## SrMn2P2(11-20) [P-3m1], 7.5 Å thick layer
PBEsol results
surface formation energy: 1.19 J m-2

## ordered GaAs0.25Sb0.75 [R3m], S at the As position, site fraction 1/4
PBE results
near-Fermi-level density of states (DOS, window half-width ≈ 0.4 eV): 0.096 states/eV per atom

## 10H-lead iodide, ultrathin sheet, 1 ML
HSE06@PBE results
calculated lowest direct band-gap energy E_dir: 3.588 eV
experiment: PbI2 (R-3m): band gap 2.98 eV (film, 1 layer, scanning tunnelling spectroscopy)

## Zn2SSe [P3m1], (11-20) surface, 5.8 Å film
r²SCAN+D3(BJ) results
surface formation energy: 0.59 J m-2

## ordered Mg0.5Cd0.5Te(11-20) [R3m], 13.9 Å thick layer
r²SCAN+rVV10 results
VBM depth below vacuum: 5.86 eV

## hcp yttrium(0001) [P6_3/mmc], 16.7 Å thick layer
MEAM (force field) results
surface formation energy: 1.66 J m-2

## Sr3GaN3 [P6_3/m]
PBE results
G_VRH: 37.49 GPa
Young's modulus (Voigt–Reuss–Hill average): 93.22 GPa
c11: 106.7 GPa
c12: 27.61 GPa
c13: 40.31 GPa
c33: 117.7 GPa

## Ta2GaC, (10-10) film, about 8 Å thick (on the ordered crystal's own axes), with In for the outermost Ga
PBEsol results
average nearest-neighbor distance ⟨dNN⟩: 2.308 angstrom
thickness t measured between outermost atomic centres: 7.723 angstrom
distance from a substituent to the closest unsubstituted atom of the slab: 3.010 angstrom

## orthorhombic germanium selenide, ultrathin sheet, 1 ML
r2SCAN results
E_vac − E_CBM: 3.32 eV
experiment: GeSe (Pnma): electron affinity 4.27 eV (ionisation energy less the band gap)

## Ba2CaWS6 [I4/m], Y at the Ba position, site fraction 1/6
PBEsol results
remark: doubtful: the moment doesn't fit the electron count, so bands are partly filled on this k-mesh
total spin magnetic moment of the cell: 0.553 Bohr magnetons
maximum spin magnetic moment on a single atom: 0.125 Bohr magnetons

## ordered SrSe0.5S0.5 [P4/mmm]
PBEsol results
θD from elastic constants: 297.3 K

## Ga2AlP3(11-20) [P3m1], 3.9 Å thick layer
LDA results
E_vac − E_CBM: 3.84 eV

## ZrS2 (zirconium disulfide) [Pca2_1], (100) surface, 12.8 Å thick layer
optB88-vdW results
VBM depth below vacuum: 4.56 eV
experiment: ZrS2 (P-3m1): ionisation energy 6.9 eV (single crystal, (001) face, photoemission threshold)

## Se (selenium) [P3_121]
PBE+D3(BJ) results
a-axis length: 4.068 angstrom
cell parameter along the c axis: 5.129 angstrom
experiment: a = 4.3, c = 4.89 Å (diffraction)

## TiV3O8(010) [Immm], 9.7 Å thick layer
PBE results
surface formation energy: 0.35 J m-2

## LuScNi2Sb2(11-20) [R3m], 4.3 Å thick layer
PBE results
VBM depth below vacuum: 3.56 eV

## ordered Cd0.4Zn0.6S0.6Te0.4(11-20) [R3m], 8.2 Å thick layer
PBEsol results
surface formation energy: 0.21 J m-2

## Pt3NiSi4(010) [P2_1/m], 5.3 Å thick layer
r2SCAN results
surface formation energy: 1.63 J m-2

## ordered Zr0.5Ti0.5N [R-3m]
PBE results
mean atomic volume: 10.9 A^3/atom

## Ge2BiSbTe5 [Cm], (010) surface, 9.2 Å film
r2SCAN results
work function Φ: 4.74 eV

## ordered Sn0.25Si0.25Ge0.5(11-20) [R3m], 8.2-Å-thick slab passivated with hydrogen
WC results
surface energy γ relative to the bulk crystal and gas-phase H2: 0.155 J m-2

## Ta2CuAl(110) [Pmmm], 4.6 Å thick layer
PBE results
work function Φ: 4.68 eV

## InGa4AlN6 [Cm]
r²SCAN+D3(BJ)-ATM results
mean atomic volume: 11.8 A^3/atom

## Bi2O2Se (bismuth oxyselenide) [I4/mmm], (101) surface, 11.1 Å thick layer
PBEsol results
average nearest-neighbor distance ⟨dNN⟩: 2.359 angstrom
slab thickness between the outermost nuclei: 9.621 angstrom
shortest interatomic distance d_min: 2.163 angstrom